Calculated properties

Task: estimate the HSE result for YCrTeO6 (space group P-31c).
Answer: theoretical minimum direct energy gap 4.64 eV and theoretical electronic band gap Eg with SOC included 4.49 eV

Task: estimate the HSE result for (C4H6O4)(CH4ON2) (space group C2/c).
Answer: theoretical minimum direct energy gap 6.57 eV

Q: What does HSE give for CdSb-type ZnAs?
A: The theoretical minimum direct energy gap is 1.39 eV and the theoretical electronic band gap Eg with SOC included is 0.90 eV.
Measurements on it find a band gap of 0.9 eV (diffuse reflectance).

Q: What does r²SCAN give for AgGaGeS4 (space group P1)?
A: The theoretical minimum direct energy gap is 1.90 eV.
As measured, AgGaGeS4 (Fdd2) has a band gap of 2.95 eV.

Q: What does HSE give for NaGdO2 (space group I41/amd)?
A: The theoretical minimum direct energy gap is 5.47 eV.

Q: What does HSE give for Ga2GeO5 (space group P21/c)?
A: The theoretical minimum direct energy gap is 4.52 eV.

Task: estimate the HSE result for PtVO4 (space group I41md).
Answer: theoretical minimum direct energy gap 2.36 eV

Task: estimate the HSE result for SrAuO2 (space group C2/m).
Answer: theoretical minimum direct energy gap 2.94 eV